Q: What does r2SCAN give for HoAgSe2 (P3m1)?
A: The average volume per atom is 26 Å³/atom.

Q: What does r2SCAN give for CoNbB (Pnma, no. 62) (spin-paired calculation)?
A: The average volume per atom is 11 Å³/atom.

Q: What does r2SCAN give for EuLa2S4 (I-42d, no. 122) (remark: the magnetic order is undecided)?
A: The maximum on-site magnetic moment is 6.79 μ_B, the saturation magnetization is 0.49 T and the ferromagnetic stabilization energy relative to the lowest competing magnetic order is 1 meV per magnetic atom.

Task: estimate the r²SCAN+rVV10 result for tin monosulfide (SnS) (R-3m, no. 166).
Answer: average volume per atom 26 Å³/atom
In experiments on SnS (Pnma), the volume is 24.54 Å³/atom (diffraction).

Task: estimate the r2SCAN result for GaCdBO4 (I-4, no. 82).
Answer: average volume per atom 12 Å³/atom

Q: What does r2SCAN give for Ag2Pd12Ni3Ba2 (R-3m, no. 166)?
A: The magnetic moment per atom is 0.2 μ_B/atom.

Q: What does r²SCAN+rVV10 give for Cu2Cs7Cl11 (Pmm2, no. 25)?
A: The average volume per atom is 31 Å³/atom.

Task: estimate the r²SCAN+rVV10 result for Cr2Mn3N5 (Cmc2_1, no. 36).
Answer: heat of formation -0.6 eV per atom